- K₃AgCr₂O₈ in P3̄m1: PBEsol density 3.483 g/cm³, mean nearest-neighbour distance 1.917 Å, a 5.791 Å, unit-cell parameter c 7.503 Å, ⟨d⟩ from the Ag site to its 6 NNs 2.337 Å
- TaSi₃C₄ in P3m1, uniaxial strain ε = -1.6% along [0001]: GFN1-xTB (tight binding) electronic density of states near the Fermi level (within about 0.2 eV) 0.443 states/eV per atom, strain energy 3.084 meV/atom, uniaxial stress (tension positive) -5.346 GPa
- NaNbN₂ in R3̄m, (0001) in-plane biaxial strain of +1%: PBEsol strain energy 3.287 meV/atom, ⟨σ∥⟩ (tension positive) 4.617 GPa
- δ-VN: GFN1-xTB (tight binding) polycrystalline shear modulus in the Voigt-Reuss-Hill approximation 46.52 GPa, Young's modulus E in the Hill approximation 127.1 GPa, elastic stiffness constant C11 209.2 GPa, elastic stiffness constant C12 133.2 GPa, elastic stiffness constant C44 53.23 GPa, ν (Hill average) 0.366; vs lab value: shear modulus 159 GPa (isotropic average), Young's modulus 380 GPa (cubic, 298 K); VN (Fm-3m): C44 133 GPa (film, line-focus acoustic microscopy), Poisson's ratio 0.256 (film, VRH average of measured elastic constants); VN (cubic, Fm-3m): C11 530 GPa (epitaxial single-crystal film on MgO(001), 1.2 um thick, SAW velocity directional variation), C12 121 GPa (epitaxial single-crystal film on MgO(001), 1.2 um thick, SAW velocity directional variation)
- PbZn₃Se₂Te₂ in Cm: PBEsol min. Se–1NN distance 2.432 Å, maximum distance from Se to its first-shell neighbors 2.465 Å
- GeSi2N4 in P21/m, +0.8% uniaxial strain along [010]: GFN1-xTB (tight binding) strain energy 0.657 meV/atom, uniaxial stress (tension positive) 2.361 GPa
- ordered W₀.₅Mo₀.₅ in Amm2, uniaxial strain ε = +1.5% along [010]: PBEsol V/N 16 A^3/atom
- LaYAl₂O₆ in I4̄2m, uniaxial strain ε = +1.2% along [110]: PBEsol calculated band gap Eg 3.6 eV
- YTaBr₇Cl in P1: PBE+D3(BJ) V/N 32 A^3/atom
- AuCoAs₂ in P3̄m1, (101̄0) in-plane biaxial strain of +1.5%: PET-MAD-S 1.6 (machine-learned potential) ⟨σ∥⟩ (tension positive) 1.510 GPa
- KGeI2Br in P4/mmm: AM05 (remark: doubtful: the gap is so narrow that the bands may be inverted) reciprocal of the direction-averaged inverse hole effective mass 0.026 m_e
- Hg₆STe₅ in P4̄m2: PET-MAD-S 1.6 (machine-learned potential) polycrystalline shear modulus in the Voigt-Reuss-Hill approximation 12.73 GPa, Young's modulus E in the Hill approximation 34.58 GPa, elastic stiffness constant C11 62.97 GPa, elastic stiffness constant C12 22.67 GPa, elastic stiffness constant C13 36.01 GPa, elastic stiffness constant C33 49.68 GPa